Simulation summary

Y₂AlSn₂ (Immm) by DFT-PBEsol → average DOS within approximately ±0.4 eV of the Fermi level 0.534 states/eV per atom
Mo₃MnInSnC₂ (P3m1), superlattice, 1/1 stacking by PET-OMat-S (machine-learned potential) → ΔHf 0.0 eV per atom
V₂CSn MAX phase (P6₃/mmc) by PBEsol+DMFT → largest long-lived d-shell local moment in the paramagnetic state 0.208 Bohr magnetons, largest unscreened (instantaneous) d-shell local moment 1.819 Bohr magnetons, quasiparticle mass enhancement 1.259
boron monoselenide (BSe), nanosheet, two monolayers stacked with a 180° twist, selenium over hollow sites by r2SCAN+D3(BJ) → ionization potential 5.6 eV
CuBS₂ (I4̄2d) by rSCAN → ΔHf -0.5 eV per atom
Th₂SnPbS₆ (P1̄), superlattice, 2/2 stacking by DFT-PBEsol → hole effective mass (harmonic mean over directions) 0.719 mₑ
Mn₂Mo₂Fe (P4/m), superlattice, 1/1 stacking by DFT-PBEsol → total magnetic moment per atom 0.8 Bohr magnetons per atom
ordered NbCoSi₀.₅Ge₀.₅ (P2₁/m), superlattice, 2/2 stacking by MACE-MPA-0 (machine-learned potential) → Hill shear modulus 101.1 GPa, Young's modulus (Voigt–Reuss–Hill average) 264.4 GPa, maximum zone-centre phonon frequency ω_max of the modelled cell 417.0 cm⁻¹, ν_VRH 0.307, vL (polycrystal) 6.710 km s⁻¹, vt (polycrystal) 3.541 km s⁻¹
MoWB (P4/nbm), 2 + 2 superlattice by PET-OMAD-S (machine-learned potential) → K0 295 GPa
YZn2AlGa (P4/nmm), 1 + 1 superlattice by PET-MAD-S 1.6 (machine-learned potential) → C44 52.92 GPa, maximum zone-centre phonon frequency ω_max of the modelled cell 304.5 cm⁻¹, ν_VRH 0.252, vL (polycrystal) 5.064 km s⁻¹, vt (polycrystal) 2.916 km s⁻¹, Debye temperature from elastic wave velocities 368.1 K
Pt₂Mg₃Ag₃ (R3̄m), superlattice, 1/1 stacking by rSCAN → calculated band gap Eg 0.0 eV
AgCuAuI2Br2 (C2), 1 + 1 superlattice by DFT-r2SCAN → mean bond length at the I site for 3-fold coordination 2.685 Å, mean bond length at the Br site for 3-fold coordination 2.620 Å
CrFeGe₂ (Fm3̄m) by DFT (LDA) → average DOS within approximately ±0.4 eV of the Fermi level 1.028 states/eV per atom, spin polarization near the Fermi level -49.69 %, largest atomic spin magnetic moment 0.874 Bohr magnetons, magnetocrystalline anisotropy energy (positive for an easy axis) 0.000 meV atom⁻¹, magnetocrystalline anisotropy energy density (positive for an easy axis) 0.000 MJ/m³, orbital moment of the most magnetic element 0.019 Bohr magnetons
1T-tantalum diselenide by BEEF-vdW → C33 9.88 GPa, C44 3.91 GPa, ν_VRH 0.170
MnB2 (P6/mmm) by DFT-PBEsol (remark: not the ground state) → ρ_calc 5.779 g cm⁻³, average nearest-neighbor distance ⟨dNN⟩ 1.890 Å, a-axis length 2.972 Å, lattice constant c 2.875 Å, mean bond length at the Mn site for 12-fold coordination 2.239 Å; vs measured: density = 5.344 g/cm³ (X-ray), a = 3.006, c = 3.038 Å (powder, 300 K, X-ray diffraction)
ordered Zr₂Se₀.₅S₀.₅ (C2/m) by DFT-PBEsol → atomic volume 20 Å³/atom